- NH4NO3 (Cmm2): HSE06 calculated Eg^dir 5.26 eV
- RuSbAs (No. 31): HSE06 calculated Eg^dir 1.18 eV
- ZrIBr (No. 187): HSE06 calculated Eg^dir 1.46 eV
- LiLaO(OH)₂ (No. 4): HSE06 calculated Eg^dir 5.54 eV, calculated density 4.05 g/cm^3, decomposition energy (negative if stable) 25 meV atom⁻¹
- RbYS₂ (No. 166): HSE06 calculated Eg^dir 3.99 eV
- YSc2Se3Cl3 (Pmmn): r²SCAN+rVV10 calculated Eg^dir 1.99 eV
- In2ZrBr3Cl3 (R3): HSE06 calculated Eg^dir 3.31 eV
- NbO₂F (No. 9): HSE06 calculated Eg^dir 3.56 eV [observed: NbO2F (alloy, Pm-3m): band gap = 3.2 eV]
- KBiO2 (C2/c): HSE06 calculated Eg^dir 2.72 eV
- Li4BeP2 (P-4m2): HSE06 calculated Eg^dir 2.25 eV, calculated density 1.87 g/cm^3, decomposition energy (negative if stable) 157 meV atom⁻¹
- GePoO4 (I41/amd): HSE06 calculated Eg^dir 4.74 eV
- Lu(BF₄)F₂ (No. 11): HSE06 calculated Eg^dir 9.66 eV
- W₂Se₃S (No. 187): HSE06 calculated Eg^dir 1.27 eV
- Li2Sn2Te3 (R-3m): HSE06 calculated Eg^dir 0.99 eV
- BS2 (Cm): r²SCANh calculated Eg^dir 3.26 eV, calculated density 1.82 g/cm^3 [observed: BS2 (phase not stated): density = 1.55 g/cm³ (298 K)]
- hurlbutite (CaBe₂(PO₄)₂): HSE06 calculated Eg^dir 7.87 eV
- CsPbF3 (R3m): HSE06 calculated Eg^dir 4.36 eV
- Rb₂AgPdCl₅ (No. 107): HSE06 calculated Eg^dir 1.97 eV, calculated density 3.33 g/cm^3, decomposition energy (negative if stable) 121 meV atom⁻¹
- Th2SiO6 (C2): HSE06 calculated Eg^dir 6.41 eV
- Sr₂CuO₂Br (No. 166): optB86b-vdW calculated Eg^dir 2.62 eV
- Na₂CuP (No. 63): HSE06 calculated Eg^dir 1.47 eV
- GeS₂ (No. 137): HSE06 calculated Eg^dir 2.44 eV
- ZnAs₂ (No. 33): HSE06 calculated Eg^dir 1.86 eV [observed: ZnAs2 (monoclinic, P21/c): band gap = 1.05 eV (exciton optical spectroscopy)]
- half-Heusler HfPtGe: HSE06 calculated Eg^dir 1.98 eV
- Tl₂O (No. 136): HSE06 calculated Eg^dir 1.15 eV
- rock-salt CaTe (No. 225): HSE06 calculated Eg^dir 3.53 eV, calculated density 4.29 g/cm^3, decomposition energy (negative if stable) -953 meV atom⁻¹ [observed: density = 4.33 g/cm³ (B1)]
- TlAuCl₄ (No. 88): HSE06 calculated Eg^dir 2.48 eV
- Mg2Ga3AlN4 (P3m1): HSE06 calculated Eg^dir 3.15 eV, calculated density 4.93 g/cm^3, decomposition energy (negative if stable) 71 meV atom⁻¹
- Bi2Be2O5 (C2/c): HSE06 calculated Eg^dir 3.77 eV
- ThSeS (No. 131): HSE06 calculated Eg^dir 2.85 eV, calculated density 7.19 g/cm^3, decomposition energy (negative if stable) 98 meV atom⁻¹
- defect chalcopyrite HgGa₂Se₄: r2SCAN calculated Eg^dir 1.40 eV [observed: smallest direct gap = 1.95 eV (thiogallate, 300 K, optical)]
- Rb3SbO3 (P213): r2SCAN calculated Eg^dir 3.59 eV